When the (201) facet of CrV3Zr4As4 in P2_1/m is calculated with r2SCAN, the work function is 3.56 eV.
We ran r2SCAN on Al6NbW2O9 in P-3 (no spin) and found that its density is 7.03 g/cm³, its cohesive energy is 6.48 eV/atom and its states at Fermi level is 0.143 per eV per atom.
We ran diffusion Monte Carlo on cohesion (with LDA's fixed nodes, against r²SCAN) on Ca3(BO3)2 in R-3c and found that its correction by diffusion Monte Carlo to the cohesive energy is -0.12 eV per atom.
We ran r²SCAN+rVV10 on MoBiSbSe5 in R3m and found that its density is 6.83 g/cm³, its energy above competing phases is 229 meV/atom, its cohesive energy is 3.39 eV/atom and its states at Fermi level is 0.13 per eV per atom.
We ran r2SCAN on Fe2BaO4 in Cmc2_1 and found that its volume is 15.4 Å³/atom. Measurements on Fe2BaO4 (Cmc21) find a volume of 15.40 Å³/atom (diffraction).
We ran r²SCAN+rVV10 on the (100) facet of CuAg2AsS4 in I-42m and found that its surface energy is 0.54 J/m2.
We ran r2SCAN on SnV3C in Pm-3m and found that its volume is 13.7 Å³/atom.
We ran r²SCAN+rVV10 on SnGaSbSe5 in P6_3mc and found that its formation energy is -0.37 eV/atom.
When Sn2InCuSiN4 in P2_1/c is calculated with r²SCAN+rVV10, the formation energy is -0.26 eV/atom.
When Ga2Ni2O5 in Cm is calculated with r²SCAN+U, the formation energy is -1.69 eV/atom.
When Ru3Au5 in Cmmm is calculated with r2SCAN, the density is 16.32 g/cm³, the energy above competing phases is 399 meV/atom, the cohesive energy is 4.10 eV/atom and the states at Fermi level is 0.62 per eV per atom.
When Al2AgFe in C2/m is calculated with r2SCAN, the density is 6.25 g/cm³, the energy above competing phases is 129 meV/atom, the cohesive energy is 3.74 eV/atom and the states at Fermi level is 0.30 per eV per atom.
We ran r2SCAN on Cr5HfNb6Se18 in P-31m and found that its largest atomic moment is 3.36 μB, its magnetisation is 0.31 T, its size of the spin polarisation at Fermi level is 76 % and its lead of parallel spins over the best other order is 12 meV per magnetic atom.
When Nb7MnS4 in P4mm is calculated with r²SCAN+rVV10, the magnetic moment is 0.21 μB/atom.
When sodalite-type AlPO4 in P-43n is calculated with r²SCAN+rVV10, the bulk modulus is 17 GPa. As measured, AlPO4 (berlinite, P3121) has a bulk modulus of 36 GPa (single crystal, isothermal, pressure derivative assumed 4, static compression).
When Mn2RhPt in I4/mmm is calculated with r2SCAN, the volume is 14.2 Å³/atom.
When SrSm2O4 in Pnma is calculated with r²SCANh (remark: 4f moments left out), the magnetic moment is 0.00 μB/atom.
When Cs2NiO3 in Cmcm is calculated with r2SCAN, the volume is 22.1 Å³/atom.
We ran r²SCAN+rVV10 on the (40-1) facet of Tc2OBr2Cl4 in C2/m and found that its surface energy is 0.15 J/m2.
When V2PdZnO6 in C2/m is calculated with r²SCAN+U (remark: the magnetic order is undecided), the magnetic moment is 0.20 μB/atom.
We ran HSEsol on ScRbCl3 in P6_3/mmc and found that its formation energy is -2.15 eV/atom.
We ran r2SCAN on Sn4Rh3Fe4Ti4 in P-43m and found that its formation energy is -0.43 eV/atom.
We ran r²SCAN+rVV10 on Bi3Ca5 in P6_3/mcm (remark: the magnetic order is undecided) and found that its largest atomic moment is 0.07 μB, its magnetisation is 0.04 T and its size of the spin polarisation at Fermi level is 20 %.
When Rh3F4 in P-3 is calculated with r2SCAN, the density is 7.49 g/cm³, the energy above competing phases is 137 meV/atom, the cohesive energy is 4.08 eV/atom and the states at Fermi level is 0.30 per eV per atom.